[r²SCAN] Pd9BaCs5Se12 [Cm, #8]: average volume per atom = 29.2 A^3/atom
[r²SCAN] TiMn2Ge [Fm-3m, #225]: average volume per atom = 14.0 A^3/atom
[r²SCAN] Pt6Cu2B [P-62m]: average volume per atom = 13.6 A^3/atom
[r²SCAN] Rb2NaNbF6 [I4/mmm]: average volume per atom = 16.2 A^3/atom
[r²SCAN] Ga2Sc4YSrSi2S2 [Cmcm, #63]: average volume per atom = 21.3 A^3/atom
[r²SCAN] GaCo3FeTi2Ge [P4/nmm, #129]: average volume per atom = 12.2 A^3/atom
[r²SCAN+rVV10] Al3MgAs3Te [P3m1, #156]: average volume per atom = 24.9 A^3/atom
[r²SCAN+rVV10] K5H(CN2)2 [P4/ncc, #130]: average volume per atom = 18.3 A^3/atom [experimental value: volume = 19.01 Å³/atom (293 K, diffraction)]
[r²SCANh] Zn15BaS16 [P6_3mc, #186]: average volume per atom = 20.6 A^3/atom
[r²SCAN] W4TiMnSe12 [P-6, #174]: average volume per atom = 21.9 A^3/atom
[GGA-PBEsol] Ta11Ru6Hg2 [I4/mmm]: average volume per atom = 16.6 A^3/atom
[GGA-PBEsol] Ti2Mo2N3 [Cmmm]: average volume per atom = 10.4 A^3/atom
[r²SCAN] PdHf4Zr3O16 [P1]: average volume per atom = 11.6 A^3/atom
[r²SCAN] HP3-SiS2: average volume per atom = 22.4 A^3/atom [experimental value: volume = 21.34 Å³/atom (diffraction)]
[r²SCAN] Mg21Ca6Si2 [R3m, #160]: average volume per atom = 25.4 A^3/atom
[r²SCAN] Co5Ge [C2/m, #12]: average volume per atom = 11.2 A^3/atom
[r²SCAN] CuIr2Ru2 [P-3m1, #164]: average volume per atom = 13.5 A^3/atom
[HSE06+D3] CaIn2P2 [P63/mmc]: average volume per atom = 23.6 A^3/atom [experimental value: volume = 24.39 Å³/atom (90 K, diffraction)]
[r²SCAN] Al3Gd [Pm-3m, #221]: average volume per atom = 19.3 A^3/atom
[r²SCAN] Sc5SbSe4 [Immm, #71]: average volume per atom = 21.4 A^3/atom
[GGA-PBEsol] Bi2NiLa4 [I-42d, #122]: average volume per atom = 30.2 A^3/atom
[HSE] Ag2BaGeS4 [I-42m, #121]: average volume per atom = 23.9 A^3/atom [experimental value: volume = 23.36 Å³/atom (diffraction)]
[r²SCAN] Zr6K2C3O6 [P-31m, #162]: average volume per atom = 14.7 A^3/atom
[r²SCAN] AlW3Si [P4/nmm, #129]: average volume per atom = 14.9 A^3/atom